Zn2SSe (R3m), +1.6% uniaxial strain along [0001], other dimensions held by revPBE => calculated E$_{gap}$ 1.55 eV
ordered W$_{0.5}$Mo$_{0.5}$SSe (P-6m2) by optB88-vdW => calculated E$_{gap}$ 0.45 eV; vs experiment: W0.5Mo0.5SSe (alloy, P63/mmc): optical gap 1.74 eV (nanostructure, UV-Vis absorbance)
Li2Al2SiGe3O12 (P1) by rSCAN => calculated E$_{gap}$ 4.28 eV
Li$_{2}$BiNbO$_{6}$ (R-3) by PBE+U => calculated E$_{gap}$ 0.91 eV